Simulation summary

When Cs2ZrF6 [P6_3mc] is calculated with DFT-r2SCAN, the average volume per atom is 20.6 A^3/atom. In experiments on Cs2ZrF6 (P-3m1), the volume is 19.81 Å³/atom (diffraction). When KCaZr2F11 [P-1] is calculated with DFT-r2SCAN, the theoretical density is 3.15 g/cm3 and the cohesive energy per atom is 5.58 eV per atom. We ran r²SCAN+U on Mn3Fe2O4F4 [R3m] and found that its net magnetic moment μ is 1.15 μ_B/atom. We ran DFT-PBE on Sr(OH)F·H2O [Pmc2_1] (compare: mixture) and found that its equilibrium volume V_0 (GGA-PBE) is 10.54 A^3/atom and its PBE formation energy is -1.913 eV per atom. We ran DFT-r2SCAN on NaFeS2 [P1] and found that its theoretical density is 2.59 g/cm3, its decomposition energy (negative if stable) is 44 meV atom⁻¹ and its cohesive energy per atom is 3.78 eV per atom. When NiMn12Cl20F6 [P-3] is calculated with r²SCAN+U, the average volume per atom is 21.9 A^3/atom. When Na3AgSe2 [R-3c] is calculated with DFT-r2SCAN, the theoretical density is 3.58 g/cm3, the decomposition energy (negative if stable) is 29 meV atom⁻¹ and the cohesive energy per atom is 2.84 eV per atom. When CsFeF4 [P4/mmm] is calculated with DFT-r2SCAN, the net magnetic moment μ is 0.00 μ_B/atom. We ran r²SCAN+U on Mg3Cr2O6 [C2/m] and found that its theoretical density is 4.23 g/cm3 and its decomposition energy (negative if stable) is 82 meV atom⁻¹. We ran DFT-r2SCAN on Cr2H5 [C2/c] and found that its E_form is 0.09 eV per atom. We ran DFT-PBE on ErNi4Hg [F-43m] and found that its average volume per atom is 14.4 A^3/atom. We ran DFT-PBE on VMnSi [P4/nmm] and found that its net magnetic moment μ is 0.00 μ_B/atom. We ran DFT-r2SCAN on LiOCN [I-4] and found that its net magnetic moment μ is 0.00 μ_B/atom. We ran DFT-r2SCAN on Y2NiFeO6 [P21/c] and found that its highest magnetic moment on any atom is 3.23 μ_B, its magnetization is 0.00 T and its energy gain of the FM state over the most stable alternative spin configuration is -30.8 meV per magnetic atom. When LiHS·H2O [Pmn2_1] is calculated with optB86b-vdW, the calculated offset of the lowest direct gap above the band gap E_g in a free-standing single layer is 0.00 eV, the depth of the highest occupied state below the vacuum level in an isolated layer is 6.13 eV, the vacuum potential step across an isolated monolayer is 0.00 eV, the calculated bandgap difference ΔE_g (isolated layer minus bulk crystal) is 0.03 eV and the total magnetic moment per area of an isolated single layer is 0 μB per nm². When UB12 [P-3m1] is calculated with DFT-PBE, the average volume per atom is 8.0 A^3/atom. Experimentally, UB12 (Fm-3m) has a volume of 8.01 Å³/atom (diffraction). We ran DFT-r2SCAN on Y3Rh8B6 [Fmmm] and found that its theoretical density is 8.48 g/cm3, its decomposition energy (negative if stable) is -4 meV atom⁻¹, its cohesive energy per atom is 6.26 eV per atom and its DOS at the Fermi level is 0.24 per eV per atom. When GeSi2O6 [I-42m] is calculated with DFT-r2SCAN, the average volume per atom is 18.9 A^3/atom. When Hf2GeO6 [P42/mnm] is calculated with DFT-PBE, the calculated VBM–CBM gap is 2.52 eV. When Ti6ZnTe [Pm-3] is calculated with DFT-r2SCAN, the theoretical density is 5.91 g/cm3, the decomposition energy (negative if stable) is 44 meV atom⁻¹, the cohesive energy per atom is 4.22 eV per atom and the DOS at the Fermi level is 1.04 per eV per atom. When YBiCr2O8 [F222] is calculated with r²SCAN+U, the average volume per atom is 13.7 A^3/atom. We ran DFT-r2SCAN on ZrTa2ReOs2 [Pmma] and found that its theoretical density is 17.10 g/cm3, its decomposition energy (negative if stable) is 31 meV atom⁻¹, its cohesive energy per atom is 8.04 eV per atom and its DOS at the Fermi level is 0.44 per eV per atom. We ran DFT-r2SCAN on ScCo4Ni [F-43m] and found that its net magnetic moment μ is 1.14 μ_B/atom. We ran DFT-r2SCAN on NaPd2InO6 [Cmcm] and found that its average volume per atom is 14.2 A^3/atom.